r2SCAN-L run on carbon dioxide (CO2) (Pa-3), pressure: 8 GPa finished: harmonic mean of the directional hole effective masses = 3.129 m₀
PBEsol+U run on infinite-layer nickelate GdNiO2, pressure: 4 GPa finished: net spin moment = 1.72 μB/atom
DFT-HSE06 run on BaAgAlF6 (P312), pressure: 6 GPa finished: calculated minimum direct band gap = 5.171 eV, 50th-percentile optical transition energy = 16.91 eV
HSE12s run on Y2Si2O7 (Fd-3m), -0.5% uniaxial strain along [110] finished: calculated minimum direct band gap = 7.181 eV
DFT-r2SCAN run on triiron nitride (Fe3N) (P6_322), udud magnetic order finished: maximum spin magnetic moment on a single atom = 2.541 Bohr magnetons [observed: Fe3N (P6322): ordered moment = 2 μB (powder, for Fe, SQUID magnetometry)]
DFT-PBEsol run on Cs4HgP2 (R-3m) finished: atomic volume = 43.2 Å³ per atom
SevenNet-0 (machine-learned potential) run on Co2NiCu2 (R-3m) (remark: without LO-TO splitting) finished: highest Γ-point phonon frequency = 269 cm-1
DFT-HSE06 run on HfRhP (Pnma), under biaxial strain of +3% in the (001) plane finished: E_strain = 30.83 meV/atom, mean biaxial stress (tension positive) = 10.51 GPa
DFT-PBEsol run on magnesium chloride (MgCl2), 2D slab, +0.5% in-plane biaxial strain (remark: without LO-TO splitting) finished: highest Γ-point phonon frequency = 392 cm-1
DFT-PBEsol run on InAlTe2 (Cm) finished: lowest optical phonon frequency at Γ (imaginary shown as negative) = 11.08 cm-1
optPBE-vdW run on Au5LaS4 (P-1) (remark: doubtful: it includes the strain energy of another functional's geometry) finished: formation enthalpy = -0.61 eV atom⁻¹
DFT-HSE06 run on B-tantalum pentoxide, +0.75% [100] uniaxial strain finished: maximum first-shell bond length around tantalum = 2.139 Å, average lateral strain = -0.216 %